Compound  Symmetry  System  Theory  Remark  Result  expt.
IrRh2Fe3Cu2  Fmmm  -  MACE-MPA-0 (machine-learned potential)  without LO-TO splitting  ω_max(Γ) 265 cm⁻¹  -
In6GaN7  R3  -  r²SCAN0  -  theoretical lowest direct bandgap 1.671 eV  -
Ir₂CuAl₄  R-3m  -  PET-OMAD-S (machine-learned potential)  -  incompressibility 157 GPa  -
beta-dichromium nitride  -  -  MACE-MPA-0 (machine-learned potential)  -  modulus of rigidity (Hill average) 110.7 GPa; aggregate Young's modulus Y (VRH) 291.4 GPa; C11 378.4 GPa; C12 186.5 GPa; C13 215.0 GPa; C33 400.1 GPa  Young's modulus = 313.8 GPa (hexagonal)
ordered TiCuGe₀.₅Si₀.₅Sb  P-4m2  -  PET-OMat-S (machine-learned potential)  -  E_form -0.26 eV/atom  -
Fe₂AlS₂  I4/mmm  with the lattice vectors of Fe₂TlS₂  hybrid DFT (HSE06)  -  average DOS within approximately ±0.2 eV of the Fermi level 0.202 states/eV per atom  -
Mg2Y2O5  P63/mmc  -  hybrid DFT (HSE06)  doubtful: it includes the strain energy of another functional's geometry  E_form -3.15 eV/atom  -
TaCrW₂C₃  R3m  -  PET-OMat-S (machine-learned potential)  -  incompressibility 296 GPa  -
YGeTaO6  P312  -3% biaxial strain in the (0001) plane, other dimensions held  mBJ  -  energy at which optical absorption first reaches 10 per micrometre 5.917 eV; R at 589 nm 9.893 %; n at 589 nm 1.918; extinction coefficient at 589 nm 0.000; n at 193 nm 2.660; extinction coefficient at 193 nm 0.849  -
Mo3VS8  P-6m2  -  PBEsol+DMFT  -  theoretical band-gap energy 0.00 eV  -
Mn₂Zr₂CSi₂  I4/mmm  -  DFT (PBEsol)  -  atomic volume 13.6 Å³ per atom  -
Sc₅SeO₄  R-3m  -  DFT (r2SCAN)  -  atomic volume 12.6 Å³ per atom  -
SrCaTiO₄  Cmcm  -  mBJ  -  theoretical band-gap energy 2.97 eV  -
C22H16N2  P21/c  at 2 GPa  DFT (r2SCAN)  -  theoretical band-gap energy 1.97 eV  -
C4Br4S3  P-1  at 2 GPa  DFT (LDA)  -  electron band mass 1.41 m_e  -
CrGaSe3  P21/m  spins ferromagnetic  hybrid DFT (HSE06)  -  net magnetization 0.60 μB/atom  -
Nb₃Zn₂  I4/mmm  -  DFT (PBEsol)  -  atomic volume 16.3 Å³ per atom  -
tin diselenide  R-3m  -  HSE06+D3  doubtful: two programs disagree under rev-vdW-DF2  lattice constant c 19.46 Å  -
Hf₃Ta₂AlC₂  P3m1  -  PET-OMat-S (machine-learned potential)  -  atomic volume 16.3 Å³ per atom  -
BaSr₂Ti₃O₉  P4/mmm  under biaxial strain of +1% in the (100) plane  rigid-ion Morse (force field)  -  E_strained − E_unstrained 1.746 meV/atom; average in-plane stress (tensile positive) 2.241 GPa  -
4H-zinc sulphide  -  uniaxial [0001] strain of -1%  HSE06@PBE  -  theoretical band-gap energy 3.47 eV  unstrained ZnS (4H, P63mc): band gap = 3.85 eV
Al5As4Sb  I-4  +1.5% uniaxial strain along [001]  PBEsol+D3  -  theoretical band-gap energy 1.26 eV  -
Pb₄HgSeTe₄  I4/mmm  -  hybrid DFT (HSE06)  -  theoretical band-gap energy 0.47 eV  -
C₁₀H₂I₂O₂S₂  P2₁/c  at a pressure of 4.5 GPa  r²SCAN+D3(BJ)  without LO-TO splitting  ω_max(Γ) 3229 cm⁻¹  -
NbRh3B  Pm-3m  -  DFT (r2SCAN)  -  average DOS within approximately ±0.2 eV of the Fermi level 1.237 states/eV per atom; modulus of rigidity (Hill average) 56.38 GPa; aggregate Young's modulus Y (VRH) 157.4 GPa; C11 413.4 GPa; C12 171.5 GPa; C44 31.91 GPa  -
SrCu₂GeSb₂  P-3m1  -  DFT (r2SCAN)  -  average DOS within approximately ±0.2 eV of the Fermi level 0.102 states/eV per atom; modulus of rigidity (Hill average) 16.09 GPa; aggregate Young's modulus Y (VRH) 44.20 GPa; C11 99.66 GPa; C12 63.22 GPa; C13 41.34 GPa  -
CSi7  P-4m2  -  GFN1-xTB (tight binding)  -  C33 154.4 GPa; C44 67.28 GPa; polycrystalline Poisson's ratio ν (Hill average) 0.283; Vickers hardness predicted by an empirical model 8.181 GPa; longitudinal acoustic velocity (polycrystalline average) 8.827 km s⁻¹; vt (polycrystal) 4.852 km s⁻¹  -
YAl₃O₆  R-3  -  DFT (r2SCAN)  -  theoretical band-gap energy 5.85 eV  -
RbCr₅S₈  C2/m  -  HSE12s  -  net magnetization 1.07 μB/atom  -
V₂Ag₅  I4/mmm  -  PBEsol+DMFT  -  theoretical band-gap energy 0.00 eV  -
BaLaP₂O₈  P-3m1  -  hybrid DFT (HSE06)  -  average DOS within approximately ±0.4 eV of the Fermi level 0.690 states/eV per atom  -
germanium selenide  F-43m  at a pressure of 2 GPa  rev-vdW-DF2  -  atomic volume 29.8 Å³ per atom  GeSe (Pnma) at ambient pressure: volume = 22.91 Å³/atom (diffraction)